First-principles data

We ran PET-OMat-S (machine-learned potential) on LiTiRhPb (space group F-43m) (+1% uniaxial strain along [001]) and found that its E(ε) − E(0) is 0.335 meV atom⁻¹ and its uniaxial tensile stress (negative in compression) is 0.675 GPa.

We ran DFT-r2SCAN on Be₆S₅O (space group P31m) (-0.8% biaxial strain in the (0001) plane) and found that its static dielectric constant is 8.

We ran DFT-PBEsol on K₃RbGe₂As₄ (space group Cm) (-2% uniaxial strain along [100]) and found that its cell volume per atom is 31 Å³/atom.

We ran DFT-PBEsol on Ga2Al5As2Sb5 (space group R3m) and found that its formation enthalpy is -0.2 eV atom⁻¹.

We ran PET-OMat-S (machine-learned potential) on HfZrSi2O8 (space group I-4) (-2.4% biaxial strain in the (001) plane) and found that its cell volume per atom is 10 Å³/atom.

When CaMgSe₂ (space group P4/mmm) is calculated with DFT-PBEsol (remark: without LO-TO splitting), the highest optical phonon frequency at Γ is 237 cm⁻¹.

We ran DFT (LDA) on LiCa₂AgI₆ (space group R3) and found that its calculated energy band gap is 2.8 eV.

When Al₂PAsO₈ (space group Cmmm) (+3.6% shear strain between [001] and [100]) is calculated with DFT (LDA), the E(ε) − E(0) is 8.149 meV atom⁻¹ and the shear stress is 8.654 GPa.

We ran DFT-r2SCAN on Ga3AlN2P2 (space group P3m1) (on the lattice of Ga3AlN2As2) and found that its softest optical mode frequency at q = 0 (negative if unstable) is 72.59 cm⁻¹.

We ran mBEEF on VTiSi (space group P4/nmm) (remark: doubtful: it includes the strain energy of another functional's geometry) and found that its formation enthalpy is -0.3 eV atom⁻¹.

We ran DFT-HSE06 on wolframite-type gallium tantalate (space group P2/c) and found that its calculated energy band gap is 5.2 eV. As measured, it has a band gap of 4.61 eV (powder, diffuse reflectance).

When V₃Al (space group P4/mmm) (-2.4% biaxial strain in the (100) plane) is calculated with DFT-PBEsol (remark: without LO-TO splitting), the highest optical phonon frequency at Γ is 350 cm⁻¹.

When Na₄Br₃I (space group Pm3̄m) is calculated with DFT-HSE06, the calculated energy band gap is 5.1 eV.

When TiZrSn₂As₂ (space group P4mm) is calculated with DFT-PBEsol, the density of states within about 0.2 eV of the Fermi energy is 0.468 states/eV per atom.

We ran PET-OMat-S (machine-learned potential) on Mg2NH (space group R-3m) (remark: without LO-TO splitting) and found that its highest optical phonon frequency at Γ is 830 cm⁻¹.

We ran DFT-PBEsol on Mg2ZrN2 (space group P-3m1) and found that its cell volume per atom is 14 Å³/atom.